Calculated properties

CuNi3Sn2Bi [Cm], -1% uniaxial strain along [001]
functional: GGA-PBE
DOS near EF (about ±0.2 eV): 0.567 states/eV per atom
E(ε) − E(0): 0.248 meV per atom
uniaxial stress σ (positive in tension): -0.576 GPa

Cd2SSe [P4/mmm]
functional: GGA-PBE
mean atomic volume: 22.3 Å³ per atom

Ti3W3Al2C4 [P-3m1]
functional: PET-OMat-S (machine-learned potential)
C44: 143.2 GPa

CdZn4S3Se2 [R3m]
functional: r2SCAN+rVV10
mean atomic volume: 21.6 Å³ per atom

ordered AlP0.5As0.5 [Pm], in the Ga2PAs lattice
functional: revPBE
theoretical band gap Eg: 1.33 eV

half-Heusler TaFeSb
functional: GGA-PBEsol
K0: 195 GPa

rock-salt SnTe [Fm-3m]
functional: GGA-PBEsol
mean atomic volume: 30.9 Å³ per atom
observed: volume = 31.55 Å³/atom (diffraction)

InGaPAs [P3m1], uniaxial strain ∥ [0001]: -2%
functional: GGA-PBEsol
⟨ε⊥⟩: 0.443 %

NiFe [P-6m2]
functional: GGA-PBEsol
net magnetic moment μ: 1.52 μB/atom
observed: NiFe (alloy, Fm-3m): saturation moment per atom = 1.64 μB (magnetic induction)

Ti3Cu2Ru [Pmmn]
functional: r²SCAN
mean atomic volume: 14.5 Å³ per atom

RbV4O10 [C2/m]
functional: PBE+U
mean atomic volume: 14.5 Å³ per atom

Pb4Sn3Se7 [R-3m]
functional: LDA
ΔHf: -0.49 eV/atom

Sr2ZrLaO6 [Fm-3m]
functional: LDA
ΔHf: -3.16 eV/atom

L12 Mg3Sn
functional: PET-OMAD-S (machine-learned potential)
ΔHf: -0.16 eV/atom

FeB-type manganese monoboride [Pnma], under an applied pressure of 3 GPa
functional: GGA-PBEsol
DOS near EF (about ±0.2 eV): 0.587 states/eV per atom
DOS spin polarization near EF: 32.76 %
largest local spin magnetic moment μ_spin: 1.713 μ_B

Sr2Pb2As3Cl3 [Cm]
functional: optB88-vdW
remark: doubtful: it includes the strain energy of another functional's geometry
ΔHf: -1.21 eV/atom

Au4AgIn2Sn [Pmm2]
functional: PET-OMAD-S (machine-learned potential)
mean atomic volume: 19.8 Å³ per atom

Co3Fe [Pm-3m]
functional: GGA-PBE
Debye temperature derived from elastic moduli: 471.1 K

Ga3SeS2 [C2/m], biaxially strained by +1.6% in the (010) plane, cell otherwise fixed
functional: r2SCAN+rVV10
theoretical band gap Eg: 1.58 eV

MgZn2O3 [P-3m1], (0001) in-plane biaxial strain of +1.5%
functional: GGA-PBEsol
εzz (z normal to the (0001) plane): -1.063 %

ordered Hf0.5Zr0.5C [P4/mmm]
functional: LAK
theoretical band gap Eg: 0.00 eV

PZT 50/50 (Pb2ZrTiO6) [Pmm2], (100) in-plane biaxial strain of -2.25%
functional: LDA
hole effective mass (harmonic mean over directions): 0.657 m0

TiPtSi [F-43m]
functional: RPBE
mean atomic volume: 17.4 Å³ per atom

Zn2SnGeO6 [R3], (0001) in-plane biaxial strain of +1.5%
functional: GGA-PBEsol
average electron effective mass: 0.19 m0